When AlIrSe3 (R3m) is calculated with r2SCAN+rVV10, the density ρ is 6.86 g/cm^3 and the atomisation energy per atom is 4.51 eV per atom. We ran r2SCAN+U on V3Nb6O11 (#164) and found that its B_0 is 101 GPa. When α-vanadyl sulfate (#85) is calculated with r2SCAN+U, the energy advantage of parallel spin alignment over the best alternative arrangement is 1 meV per magnetic atom. We ran DFT-HSE06 on Ga2LiAsSe2 (#119) (temperature: 300) and found that its lattice part of the thermal conductivity parallel to c at 300 K (Boltzmann transport theory, HSE06 hybrid DFT) is 7.71 W m⁻¹ K⁻¹. When Bi2SnZnCs4Te2 (#49) (temperature: 300) is calculated with DFT-r2SCAN, the largest principal value of the r2SCAN BTE lattice thermal conductivity tensor at 300 K is 0.67 W m⁻¹ K⁻¹, the average lattice thermal conductivity κ_L at 300 K without isotope scattering (Boltzmann transport equation, r2SCAN) is 0.40 W m⁻¹ K⁻¹, the four-phonon (4ph) share of scattering among the phonons responsible for heat transport at 300 K from the Peierls–Boltzmann equation in r2SCAN is 11.1 %, the phonon MFP at 50% of cumulative κ_L at 300 K from the Boltzmann transport equation with r2SCAN is 13.4 nm, the r2SCAN phonon thermal conductivity in the a direction at 300 K from Boltzmann transport theory is 0.30 W m⁻¹ K⁻¹ and the lattice contribution to the thermal conductivity along b at 300 K (Boltzmann transport, r2SCAN meta-GGA) is 0.22 W m⁻¹ K⁻¹. We ran DFT-PBEsol on the Be13Pd2Li3(11-22) surface (#187) and found that its WF is 4.21 eV. When the Pb3Ti5(011) surface (#63) is calculated with DFT-r2SCAN, the WF is 3.96 eV. We ran DFT-HSE06 on Zr3Pb4GeO12 (#160) and found that its total magnetic moment per atom is 0.00 μ_B/atom. We ran DFT-PBEsol on Nb5SeS4 (#187) and found that its B_0 is 192 GPa. When GeSiN2 (#33) is calculated with DFT-r2SCAN, the ΔH_f is -0.54 eV per atom. When CuYAsO (#129) is calculated with DFT-r2SCAN, the density ρ is 6.21 g/cm^3, the ΔE vs. competing phases is 23 meV/atom, the atomisation energy per atom is 5.33 eV per atom and the D(E_F) is 0.45 per eV per atom. We ran DFT-r2SCAN on Al2Zn3Sr (#191) and found that its density ρ is 4.93 g/cm^3, its ΔE vs. competing phases is 105 meV/atom, its atomisation energy per atom is 2.42 eV per atom and its D(E_F) is 0.27 per eV per atom. When CdMg3Sb8 (#21) is calculated with r2SCAN+rVV10, the density ρ is 5.20 g/cm^3, the ΔE vs. competing phases is 32 meV/atom and the atomisation energy per atom is 2.62 eV per atom. When HgP2 (#194) is calculated with G₀W₀@r2SCAN (with r2SCAN's spin-orbit coupling added), the calculated minimum direct band gap (G0W0+SOC) is 0.93 eV and the lowest direct bandgap relative to the fundamental bandgap (one-shot GW with spin-orbit interaction) is 0.17 eV. We ran DFT-HSE06 on PtCdCu2O4 (#65) (temperature: 300) (remark: without scattering by spins, k-mesh untested) and found that its lattice thermal conductivity along the most conductive direction at 300 K from the Boltzmann transport equation with HSE06 is 27.73 W m⁻¹ K⁻¹, its Tr(κ_L)/3 of the isotope-pure crystal at 300 K from the phonon Boltzmann equation with HSE06 is 23.47 W m⁻¹ K⁻¹, its lattice contribution to the a-axis thermal conductivity at 300 K (HSE06 + BTE) is 27.73 W m⁻¹ K⁻¹, its bb component of the lattice thermal conductivity tensor at 300 K (BTE with HSE06 force constants) is 24.37 W m⁻¹ K⁻¹ and its lattice part of the thermal conductivity parallel to c at 300 K (Boltzmann transport theory, HSE06 hybrid DFT) is 16.77 W m⁻¹ K⁻¹. We ran DFT-r2SCAN on Cu3GaS4 (I-42m) and found that its ΔR between polarizations at 633 nm is 11 points, its imaginary part of the interband dielectric function averaged over 800–2500 nm is 8.9, its volume-normalized absorption cross-section of a small spherical particle in water, averaged over λ = 700–1350 nm is 37.4 μm² per μm³ and its volume-normalized absorption cross-section of a small spherical particle in water, averaged over λ = 400–700 nm is 7.7 μm² per μm³. We ran r2SCAN+rVV10 on Ge4Te3Se (Pm) and found that its modulus of rigidity is 16 GPa and its modulus of elasticity in tension is 39 GPa. When Zn4Zr3TiN8 (P3m1) is calculated with DFT-r2SCAN, the modulus of rigidity is 81 GPa and the modulus of elasticity in tension is 213 GPa. We ran DFT-r2SCAN on the PZT 50/50(11-23) surface (#160) and found that its E_surf is 1.00 J/m². We ran DFT-r2SCAN on Ti6Sb2O (#164) and found that its √⟨v_F²⟩ is 2.37 10⁵ m/s, its ω_p (E ∥ a) is 2.70 eV, its unscreened plasma frequency along b is 2.70 eV and its c-axis plasma energy ħω_p is 2.82 eV. We ran DFT-r2SCAN on weberite-type TaLa3O7 and found that its density ρ is 7.14 g/cm^3, its ΔE vs. competing phases is -52 meV/atom and its atomisation energy per atom is 7.25 eV per atom. We ran Ziman's formula (on r2SCAN's electron-phonon coupling, with PBEsol's spin-orbit correction) on GaZn2Pt3 (#123) (spin-orbit: if heavy) and found that its r2SCAN phonon-limited temperature coefficient of resistivity α at 300 K with any correction for spin-orbit coupling is 0.346 % per K. When La2Po5O13 (#119) is calculated with DFT-HSE06, the ΔH_f is -1.46 eV per atom. When ZnO (P42/mnm) is calculated with DFT-r2SCAN, the r2SCAN phonon thermal conductivity in the a direction at 300 K from Boltzmann transport theory is 24.42 W m⁻¹ K⁻¹, the lattice contribution to the thermal conductivity along b at 300 K (Boltzmann transport, r2SCAN meta-GGA) is 24.42 W m⁻¹ K⁻¹, the κ_ph ∥ c (300 K, BTE, r2SCAN) is 28.65 W m⁻¹ K⁻¹, the phonon MFP at 50% of cumulative κ_L at 300 K from the Boltzmann transport equation with r2SCAN is 89.0 nm, the average lattice thermal conductivity κ_L at 300 K without isotope scattering (Boltzmann transport equation, r2SCAN) is 27.56 W m⁻¹ K⁻¹ and the four-phonon (4ph) share of scattering among the phonons responsible for heat transport at 300 K from the Peierls–Boltzmann equation in r2SCAN is 12.6 %. In the lab, ZnO (P63mc) shows a thermal conductivity of 54 W/(m K) (single crystal, along c, 300 K). In the lab, ZnO (wurtzite, P63mc) shows a thermal conductivity of 60 W/(m K) (in the basal plane). When Ba2AuP (Fm-3m) (temperature: 600, bands: hse06, carriers: holes, doping: 19) is calculated with strained cells' levels (r2SCAN, without spin-orbit coupling), the hole deformation potential is 1.2 eV. We ran G₀W₀@r2SCAN (with r2SCAN's spin-orbit coupling added) on In5AsP4 (I-4) and found that its calculated minimum direct band gap (G0W0+SOC) is 1.19 eV and its lowest direct bandgap relative to the fundamental bandgap (one-shot GW with spin-orbit interaction) is 0.00 eV. We ran DFT-r2SCAN on the (013) surface of Sn4GeSbI (Fdd2) and found that its E_surf is 0.25 J/m². When the K5Ge2Se5(111) surface (#2) is calculated with r2SCAN+rVV10, the E_surf is 0.32 J/m². We ran r2SCAN+rVV10 on cinnabar-type mercury telluride and found that its calculated VBM–CBM gap is 0.69 eV. Experimentally, HgTe (F-43m) has a band gap of 0 eV (a semimetal, at an unstated temperature). When V3HfO6 (#1) is calculated with r2SCAN+U, the density ρ is 6.52 g/cm^3 and the ΔE vs. competing phases is 33 meV/atom. We ran DFT-HSE06 on barium digermanate (#55) and found that its ΔH_f is -1.94 eV per atom. We ran DFT-HSE06 on PaBi3Ca2Sr2O12 (#1) and found that its calculated smallest valence-to-conduction band separation at the same k-point is 1.58 eV, its density ρ is 7.12 g/cm^3 and its ΔE vs. competing phases is 48 meV/atom.